Simulation summary

According to GGA-PBEsol, anatase TiO2 (No. 141) has a cell volume per atom of 11.3 A^3/atom. Experiment gives TiO2 (I41/amd) a volume of 11.35 Å³/atom (298 K, diffraction). According to BEEF-vdW, Ag2ZnSn (No. 65) has a cell volume per atom of 20.2 A^3/atom. At the r²SCAN level, Ge2SiC (No. 115) (+0.75% uniaxial strain along [110]) shows a cell volume per atom of 16.5 A^3/atom. At the GGA-PBEsol level, Ca6Mg3CdAl2 (I4mm) shows a cell volume per atom of 27.6 A^3/atom.